We ran HISS on C2H3N5O2 (No. 19) and found that its computed band gap is 5.53 eV.

When Zr3Pt3Ge2Si (No. 189) is calculated with HSE06, the computed band gap is 0.00 eV.

When TaRh3 (No. 194) (at the lattice parameters of TaCo3) is calculated with HSE06, the computed band gap is 0.00 eV.

When Y2Nb2SiO9 (No. 12) (at the lattice parameters of La2Nb2SiO9) is calculated with PBEsol, the computed band gap is 0.22 eV.

When C6H6GaIO2 (No. 2) is calculated with vdW-DF2, the computed band gap is 3.19 eV.

We ran QSGW on rhombohedral ScCuO2 (ε_biax = +4.5% in the (0001) plane) and found that its computed band gap is 4.91 eV. As measured, unstrained ScCuO2 (3-layer polytype, R-3m) has an optical gap of 3.88 eV (powder, UV-vis absorption spectra).

We ran r2SCAN on Cu6InSn (No. 187) (ε_biax = +1.5% in the (0001) plane) and found that its computed band gap is 0.00 eV.

When a 2D sheet of NbSe2Cl2 (uniaxial strain ε_yy = -2%, y in-plane and ⊥ shortest lattice vector) is calculated with HSE12, the computed band gap is 2.54 eV.

We ran r2SCAN on InGaAl5Sb7 (R3m) and found that its computed band gap is 0.63 eV.

We ran rSCAN on BeCu2SiSe4 (No. 25) and found that its computed band gap is 0.31 eV.

When Ba2MgS3 (No. 164) is calculated with DD-r2SCANH, the computed band gap is 3.44 eV.

When Y2MnCuSi4 (No. 38) (at the lattice parameters of La2MnCuSi4) is calculated with r2SCAN, the computed band gap is 0.00 eV.

When AlGa (Cmcm) is calculated with SG4, the computed band gap is 0.00 eV.

We ran HSE06 on monoclinic Ga2Se3 and found that its computed band gap is 2.12 eV. When it is measured, the band gap is 1.98 eV (β, 300 K, indirect, optical absorption).

We ran r2SCAN+D3(BJ) on C14N2H6TeSe (No. 1) and found that its computed band gap is 1.72 eV.

When HfTi3C2N2 (No. 47) (ε_biax = +0.5% in the (001) plane) is calculated with r2SCAN, the computed band gap is 0.00 eV.

When BaSrCa2S8 (P422) is calculated with HSE06, the computed band gap is 2.33 eV.

We ran evGW@r2SCAN on C10H12N2 (No. 9) (under an applied pressure of 1 GPa) and found that its computed band gap is 5.44 eV.

When alpha-Zn3P2 (P42/nmc) (-1% biaxial strain in the (001) plane) is calculated with r2SCAN, the computed band gap is 0.68 eV. In experiments on unstrained Zn3P2 (P42/nmc), the band gap is 1.5 eV.

When BiSbSe3 (Cc) is calculated with HSEsol, the computed band gap is 0.58 eV.

When antiperovskite Fe3CuN is calculated with TASK, the computed band gap is 0.00 eV.

When SnGe3Se3Te (No. 6) (ε_biax = -1.2% in the (001) plane) is calculated with r2SCAN+rVV10, the computed band gap is 0.51 eV.

We ran PBEsol on VCrB2 (Amm2) (+1.5% biaxial strain in the (001) plane) and found that its computed band gap is 0.00 eV.

When FeIr3 (No. 221) is calculated with MS2 (remark: doubtful: the cell isn't fully relaxed), the computed band gap is 0.00 eV.

We ran HSE06 on Pd2AgCu2In (P-6m2) (at 12 GPa) and found that its computed band gap is 0.00 eV.

When Fe3Co2Pt6Ni (No. 38) (under an applied pressure of 4.5 GPa) is calculated with OFR2, the computed band gap is 0.00 eV.

We ran r2SCAN on rock-salt BaO (Fm-3m) and found that its computed band gap is 2.37 eV. Experiment gives BaO (Fm-3m) a band gap of 3.9 eV.

We ran HSE06 on AgGaSTe (No. 46) (under an applied pressure of 4.5 GPa) and found that its computed band gap is 1.30 eV.

When HfTa2C (No. 65) is calculated with HSE06, the computed band gap is 0.00 eV.

We ran HSE06+D3(BJ) on C8H14O4 (P1) (-1% biaxial strain in the (010) plane) (remark: doubtful: the cell may not be fully relaxed) and found that its computed band gap is 6.79 eV.

We ran r2SCAN+rVV10 on Hf2TiTe6 (No. 12) and found that its computed band gap is 0.00 eV.

We ran HSE06 on BaRh3Cu2 (No. 191) and found that its computed band gap is 0.00 eV.